Calculated properties

orthorhombic SrCaMgGa7 (Pmm2) (superlattice with 1/1 periodicity) was studied in PET-OMat-S (machine-learned potential), where its bulk modulus K equals 47 GPa.
tetragonal Ti4CO2N (P4/mmm) (superlattice with 1/1 periodicity) was studied in SevenNet-0 (machine-learned potential), where its bulk modulus K equals 215 GPa.
Within HSE06, tetragonal CsRbMg2Sb2 (P4mm) is found to have a bulk modulus K of 19 GPa.
Within vdW-DF-cx, hexagonal gallium(III) nitride is found to have a bulk modulus K of 185 GPa. As measured, it has a bulk modulus of 187 GPa (wurtzite, bulk material, high-pressure X-ray diffraction).
tetragonal Ca2Sn2AsP (P4mm) was studied in PET-OMAD-S (machine-learned potential), where its bulk modulus K equals 46 GPa.
Within MACE-MPA-0 (machine-learned potential), tetragonal copper(II) oxide (P42/mmc) is found to have a bulk modulus K of 132 GPa.
Within PBEsol, trigonal CoNiIr4Si4 (P-3m1) (superlattice with 1/1 periodicity) is found to have a bulk modulus K of 240 GPa.
hexagonal Cs2Zn2AsP (P-6m2) (superlattice with 1/1 periodicity) was studied in PBEsol, where its bulk modulus K equals 36 GPa.
B1 yttrium mononitride was studied in r2SCAN, where its bulk modulus K equals 170 GPa.
Within Stillinger-Weber (force field), tetragonal Zn2Cd2S2SeTe (P-4) (superlattice with 2/2 periodicity) is found to have a bulk modulus K of 66 GPa.
orthorhombic FeCo2Ni2Pt (Amm2) (superlattice with 1/1 periodicity) was studied in PET-OMat-S (machine-learned potential), where its bulk modulus K equals 178 GPa.
Within PET-MAD-S 1.6 (machine-learned potential), orthorhombic MoWPt4 (Pmmn) (superlattice with 2/2 periodicity) is found to have a bulk modulus K of 257 GPa.
Within PBEsol, V2CSn MAX phase (P63/mmc) is found to have a bulk modulus K of 144 GPa.
ScAlTe2 (P-6m2) (2 + 2 superlattice) was studied in PET-OMat-S (machine-learned potential), where its bulk modulus K equals 39 GPa.
Within PBEsol, wurtzite magnesium sulphide is found to have a bulk modulus K of 58 GPa. Measurements on MgS (Fm-3m) find a bulk modulus of 78.9 GPa (powder, high-pressure equation of state).
trigonal MgYAu2Zn2 (P-3m1) was studied in SevenNet-l3i5 (machine-learned potential), where its bulk modulus K equals 82 GPa.
cubic FeCoRuGe (F-43m) (superlattice with 1/1 periodicity) was studied in PET-OMat-S (machine-learned potential), where its bulk modulus K equals 207 GPa.
Within EAM (force field), orthorhombic Co2PtNi3 (Amm2) is found to have a bulk modulus K of 190 GPa.
tetragonal CdHgSe2 (P-4m2) (superlattice with 1/1 periodicity) was studied in CHGNet 0.3.0 (machine-learned potential), where its bulk modulus K equals 42 GPa.
monoclinic Sc4SnGeS2 (P2/m) (superlattice with 1/1 periodicity) was studied in PET-MAD-S 1.6 (machine-learned potential) (remark: doubtful: it relaxed to a cell whose proportions differ from the given one's by over 8%), where its bulk modulus K equals 76 GPa.
Within PBEsol, trigonal VMo2 (P-3m1) is found to have a bulk modulus K of 257 GPa.
Within PBEsol, rhombohedral Li2Lu2Pd2SiGe (R3m) (superlattice with 1/1 periodicity) is found to have a bulk modulus K of 107 GPa.
LiIr2Si (Fm-3m) was studied in LDA, where its bulk modulus K equals 265 GPa.
TaNbMn2Fe2 (Imm2) (1 + 1 superlattice) was studied in PET-OMat-S (machine-learned potential), where its bulk modulus K equals 183 GPa.
Within r2SCAN, orthorhombic Li2MnBr2Cl2 (Pmm2) (superlattice with 2/2 periodicity) is found to have a bulk modulus K of 24 GPa.
tetragonal CoPb2 (I4/mcm) was studied in SevenNet-0 (machine-learned potential), where its bulk modulus K equals 70 GPa.
rhombohedral Ga4AsPSb2 (R-3m) (superlattice with 2/2 periodicity) was studied in MACE-MPA-0 (machine-learned potential), where its bulk modulus K equals 54 GPa.
Within SevenNet-l3i5 (machine-learned potential), cubic Cu3FeSe4 (P-43m) is found to have a bulk modulus K of 34 GPa.
Within r2SCAN, Fr2ZnCdAs2 (P-6m2) (1 + 1 superlattice) is found to have a bulk modulus K of 29 GPa.
Within HSE06, RuN2 (Pnnm) is found to have a bulk modulus K of 320 GPa. In the lab, it shows a bulk modulus of 330 GPa (equation of state).
tetragonal FeNi4 (I4/m) was studied in MEAM (force field), where its bulk modulus K equals 181 GPa.
orthorhombic HfTiV4Mo2N4 (Pmn21) (superlattice with 2/2 periodicity) was studied in PET-OMAD-S (machine-learned potential), where its bulk modulus K equals 180 GPa.